DFT results

MgZn (space group Pmma, #51), (011) face | DFT-r2SCAN (remark: perhaps lowered by a distortion) | E_surf: 0.81 J/m2
BaMg8Zn4 (space group I4/mmm), (110) surface | DFT-r2SCAN | r2SCAN molecular adsorption energy of CH4: -0.14 eV
Bi6SbO12 (space group R-3, #148) | DFT-PBEsol | enthalpy of formation: -1.26 eV/atom
Bi4Te3S3 (space group Cm) | G₀W₀@r2SCAN | calculated fundamental band gap from G₀W₀: 0.71 eV [experiment: Bi2Te1.5S1.5 (alloy, R-3m): band gap = 0.2 eV (ARPES at 10-80 K)]